DFT results

BLYP gives orthorhombic iridium monosilicide ((001) biaxial strain, ε = +0.5%) a DOS within ~0.2 eV of E<sub>F</sub> of 0.453 states/eV per atom. PBEsol predicts that cubic TiRhCuSn in F-43m (remark: without LO-TO splitting) has a highest phonon wavenumber at q = 0 (without LO–TO splitting) of 208 cm⁻¹. sX-LDA gives orthorhombic TiMo<sub>2</sub>TaSi<sub>4</sub> in Pmm2 ((100) biaxial strain, ε = +2.4%) a calculated energy band gap of 0.0 eV. PET-MAD-S 1.6 (machine-learned potential) gives orthorhombic Zn<sub>4</sub>SSe<sub>2</sub>Te in Pmm2 a lowest optical phonon frequency at Γ (imaginary shown as negative) of 60.37 cm⁻¹. r²SCAN gives rhombohedral FeCuSbAsO<sub>6</sub> in R3 a maximum spin magnetic moment on a single atom of 1.997 μB. PBEsol gives tetragonal Rb<sub>4</sub>NaAgLi<sub>2</sub>Te<sub>4</sub> in I-42m a bulk modulus B of 20 GPa. Measurements on CeNiGe (Pnma) find a volume of 18.83 Å³/atom (diffraction). PET-OMat-S (machine-learned potential) gives hexagonal CeNiGe in P6<sub>3</sub>/mmc a volume of 19 Å^3/atom. rSCAN gives NiSbSn in R-3m (-1.5% biaxial strain in the (0001) plane) a calculated energy band gap of 0.0 eV. LDA gives cubic Mn<sub>3</sub>B<sub>7</sub>O<sub>13</sub>Br (120-degree spin ordering) a magnetization M of 0.0 Bohr magnetons per atom. PET-OMAD-S (machine-learned potential) gives rhombohedral KLiTlP in R3m an isotropic shear modulus μ (Hill approximation) of 11.81 GPa, an aggregate Young's modulus Y (VRH) of 30.24 GPa, an elastic modulus C<sub>11</sub> of 48.27 GPa, an elastic modulus C<sub>12</sub> of 21.09 GPa, an elastic modulus C<sub>13</sub> of 11.56 GPa and an elastic modulus C<sub>33</sub> of 30.37 GPa. r2SCAN+SOC gives Mo4C3 in R-3m an E<sub>form</sub> of 0.0 eV/atom. HSE06 gives tetragonal Ga<sub>4</sub>Si<sub>2</sub>TeSe in I-4 (pressurized to 4 GPa) a volume of 23 Å^3/atom. HSE06 gives tetragonal NbRuMo<sub>6</sub> in P4/mmm a calculated energy band gap of 0.0 eV. LDA gives tetragonal SrMgSb in I4/mmm a volume of 28 Å^3/atom. r²SCAN gives rhombohedral AcCd<sub>2</sub>BiO<sub>6</sub> in R3 ((0001) biaxial strain, ε = -1.2%) (remark: doubtful) a reciprocal of the direction-averaged inverse hole effective mass of 2.744 mₑ. HSE06 gives rhombohedral Fe<sub>5</sub>Co<sub>2</sub>Ni in R3m ((0001) biaxial strain, ε = +1.2%) a magnetization M of 2.5 Bohr magnetons per atom.